Simulation summary

Calculations on a (021)-oriented surface of vanadium osmium hydride (V2Os2H3) (Pbam) with DFT (r2SCAN) yield a workfunction of 4.4 eV.

Calculations on Ti4Ta7Mn intermetallic (P4_2/mmc) with DFT (r2SCAN) yield a net magnetization of 0.1 Bohr magnetons per atom.

With DFT (r2SCAN), we obtain for yttrium boride (Y3B2) (Pmmm) an E_form of -0.3 eV atom⁻¹.

With DFT (r2SCAN), we obtain for ScBP2 (I-42d) a ρ of 3.20 g/cc, an energy above the convex hull of competing phases of 451 meV per atom, an atomization energy per atom of 4.88 eV atom⁻¹ and a density of states at the Fermi level of 0.25 per eV per atom.

With hybrid DFT (HSE06), we obtain for Li2FeP4O12 (Pmna) (remark: the magnetic order is undecided) a net magnetization of 0.0 Bohr magnetons per atom.

With DFT (r2SCAN), we obtain for a (11-23)-oriented surface of ZrNb2Fe4Co intermetallic (R3m) a surface formation energy of 2.6 J/m².

With DFT (r2SCAN), we obtain for strontium indium rhodium oxide (SrInRhO4) (P2/c) an E_form of -1.9 eV atom⁻¹.

Calculations on BaB6O (P4/mmm) with DFT (r2SCAN) yield a net magnetization of 0.0 Bohr magnetons per atom.

With DFT (r2SCAN), we obtain for LiPt2Al intermetallic (P4/mmm) a shear modulus μ of 79 GPa and a Young's modulus E of 204 GPa.

With DFT (r2SCAN), we obtain for strontium manganese oxide (SrMnO2) (Pmmn) a V/N of 14 Å³/atom.

Calculations on BeZnSi2N4 (I-4) with DFT (r2SCAN) yield a bulk modulus of 224 GPa.

Calculations on Mn2Ir intermetallic (Cmcm) (double counting: fixed, kelvin: 600) with r2SCAN+DMFT at 600 K with a fixed double counting yield a spectral weight on magnetic ions normalised to the total at the poorer edge of the DMFT energy gap, assigned 0 if there is no gap or a broad band sets it of 0.00 %.

Calculations on hafnium nickel arsenide (HfNiAs2) (Pnnm) with r2SCAN+rVV10 yield a ρ of 9.08 g/cc, an energy above the convex hull of competing phases of 47 meV per atom, an atomization energy per atom of 5.15 eV atom⁻¹ and a density of states at the Fermi level of 0.36 per eV per atom.

With DFT (r2SCAN), we obtain for a β-molybdenum monoboride(150) slab (Cmcm) a workfunction of 4.6 eV.

With DFT (r2SCAN), we obtain for strontium copper zinc fluoride (SrCuZnF7) (P2_1) a ρ of 4.76 g/cc, an energy above the convex hull of competing phases of -13 meV per atom and an atomization energy per atom of 4.06 eV atom⁻¹.

Calculations on bismuth arsenide (R-3m) with r2SCAN+rVV10 yield a V/N of 29 Å³/atom.

Calculations on the (010) surface of Ga2SbAs (Pna21) with r2SCAN+rVV10 yield a surface formation energy of 0.7 J/m².

Calculations on silver copper platinum sulfide (AgCuPtS2) (P2) with r2SCAN+rVV10 yield a ρ of 8.22 g/cc, an energy above the convex hull of competing phases of 35 meV per atom, an atomization energy per atom of 4.20 eV atom⁻¹ and a density of states at the Fermi level of 0.32 per eV per atom.

With DFT (r2SCAN), we obtain for chromium manganese hydride (Cr2Mn3H5) (C2/m) a largest atomic magnetic moment of 2.25 μB, a μ_0M_s of 0.00 T and an unsigned degree of spin polarisation at E_F of 0.00 %.

Calculations on nickel gold sulfide (NiAu4S3) (Pm) with r2SCAN+rVV10 yield a ρ of 11.03 g/cc, an energy above the convex hull of competing phases of 57 meV per atom, an atomization energy per atom of 3.81 eV atom⁻¹ and a density of states at the Fermi level of 0.18 per eV per atom.

Calculations on Mn3Zn intermetallic (P4/nmm) with DFT (r2SCAN) yield a calculated band gap of 0.0 eV.

With DFT (r2SCAN), we obtain for In2Ge3N4 (P-1) a net magnetization of 0.0 Bohr magnetons per atom.

Calculations on neodymium iron telluride (NdFeTe3) (P4/nmm) with HSE06+D3 yield a V/N of 27 Å³/atom.

Calculations on Cs2AgBi intermetallic (Cmcm) with r2SCAN+rVV10 yield a net magnetization of 0.0 Bohr magnetons per atom.

With DFT (r2SCAN), we obtain for magnesium scandium nitride (MgScN) (P3m1) (remark: the magnetic order is undecided) a largest atomic magnetic moment of 0.05 μB, a μ_0M_s of 0.00 T and an unsigned degree of spin polarisation at E_F of 2 %.

With r2SCAN+U, we obtain for h-iron(II,III) oxide (Cmcm) an energy gain ΔE of the lowest spin order identified, collinear or noncollinear, vs. the candidate's own order of 0.6 meV per magnetic atom, an energy gain of noncollinear order at fixed geometry of 0.6 meV per magnetic atom, an angle between moments on the nearest non-collinearly aligned neighbours of 32 degrees, an energy gain of noncollinear order over the lowest collinear state of 0.6 meV per magnetic atom, an energy lowering from the most stable planar or collinear to a non-coplanar spin structure of 0.0 meV per magnetic atom and an energy of the FM state above the lowest magnetic order (collinear or noncollinear) of 107 meV per magnetic atom.

Calculations on barium molybdenum silver phosphide (BaMoAgP3) (P-1) with DFT (r2SCAN) yield an E_form of -0.6 eV atom⁻¹.

With DFT (r2SCAN), we obtain for Ta10Pt18B9 (P-3m1) (no spin) a V/N of 13 Å³/atom.

Calculations on IrAsS3 (P6_3mc) with r2SCAN+rVV10 yield a net magnetization of 0.0 Bohr magnetons per atom.

With DFT (r2SCAN), we obtain for indium tungsten oxide (In2WO3) (P-1) an E_form of -1.5 eV atom⁻¹.

Calculations on tin vanadium oxide (Sn2VO5) (Cc) with r2SCAN+U+rVV10 (remark: the magnetic order is undecided) yield a net magnetization of 0.4 Bohr magnetons per atom.

With hybrid DFT (HSE06), we obtain for bismuth phosphate (P31m) a calculated minimum direct energy gap of 3.19 eV and a calculated band gap with SOC of 2.20 eV. As measured, BiPO4 (P21/c) has an optical gap of 3.8 eV (from a Tauc plot for an indirect gap, at an unstated temperature, by diffuse reflectance, on a powder).